{"compound": "TlInSe2", "space_group": "I-4m2", "method": "HSEsol", "volume per atom [Å³ per atom]": 28.2, "experiment": "TlInSe2 (I4/mcm): volume = 27.90 Å³/atom (diffraction)"}